Computed values

| Crystal | Space group | Case | observed | Theory | Remark | Result |
|---|---|---|---|---|---|---|
| zirconium(IV) sulfide | Pbca, no. 61 | - | - | PET-MAD-S 1.6 (machine-learned potential) | - | mean atomic volume 20.1 A^3/atom |
| Ca8AgPd3 | P422, no. 89 | - | - | r²SCAN | without LO-TO splitting | highest Γ-point phonon frequency 205 cm⁻¹ |
| B2 MnZn | Pm-3m | - | Mn0.50Zn0.50 (alloy, β1, CsCl type, Pm-3m): ordered moment = 3.4 μB (for Mn, canted, total Mn moment, neutron diffraction) | LDA | - | density of electronic states g(E) within roughly 0.2 eV on either side of the Fermi level 0.629 states/eV per atom; ⟨v_F⟩ 2.691 10⁵ m/s; spin polarisation near the Fermi level -64.97 %; maximum local spin moment 2.654 μ_B |
| ScYO4 | Cm, no. 8 | - | - | OFR2 | - | electron effective mass 5.05 m_0 |
| PtZnF6 | R-3, no. 148 | constrained to the PtHgF6 lattice | - | revM11 | - | calculated band gap E_g 10.04 eV |
| RbCsPb2As2 | C2/m, no. 12 | - | - | SevenNet-l3i5 (machine-learned potential) | without LO-TO splitting | highest Γ-point phonon frequency 156 cm⁻¹ |
| 3R-CuCNS | - | - | CuCNS (Pbca): volume = 16.53 Å³/atom (diffraction) | HSE06 | - | mean atomic volume 17.9 A^3/atom |
| Nb3W5 | Cmmm, no. 65 | - | - | GGA-PBEsol | - | bulk resistivity at room temperature 3.8 uOhm cm |
| antifluorite K2Se | Fm-3m | - | - | GGA-PBEsol | - | Hill-averaged Poisson ratio 0.285; longitudinal wave velocity of the polycrystalline aggregate 3.513 km/s; isotropic aggregate V_S 1.926 km/s; Debye characteristic temperature from elastic data 192.1 K |
| AsSb3Se4Te2 | Pm, no. 6 | - | - | r2SCAN+D3(BJ) | - | minimum optical phonon frequency ω_min at the Γ point (imaginary modes negative) -37.93 cm⁻¹ |
| Ga2Sb | P63/mmc | - | - | SevenNet-l3i5 (machine-learned potential) | - | maximum phonon frequency at Γ (simulation cell) 99.23 cm⁻¹ |
| HfWTi2C4 | R3m, no. 160 | - | - | r2SCAN+SOC | - | mean atomic volume 10.7 A^3/atom |
| orthorhombic tridymite (SiO2) | C2221 | -2% biaxial strain in the (100) plane | - | GGA-PBEsol | - | strain energy E_s 3.148 meV atom⁻¹; mean in-plane normal stress in the tension-positive convention -1.716 GPa |
| WHfVO6 | P312, no. 149 | - | - | PET-OMat-S (machine-learned potential) | not the ground state | elastic constant C44 119.3 GPa; Hill-averaged Poisson ratio 0.337; longitudinal wave velocity of the polycrystalline aggregate 6.181 km/s; isotropic aggregate V_S 3.068 km/s; Debye characteristic temperature from elastic data 453.4 K |
| LaAu2Cd2 | I4/mmm, no. 139 | - | - | GGA-PBEsol | - | bulk resistivity at room temperature 14.9 uOhm cm |
| Si2CGe | I-42d, no. 122 | -0.75% biaxial strain parallel to (001) | - | TASK | - | calculated minimum direct band gap 1.038 eV |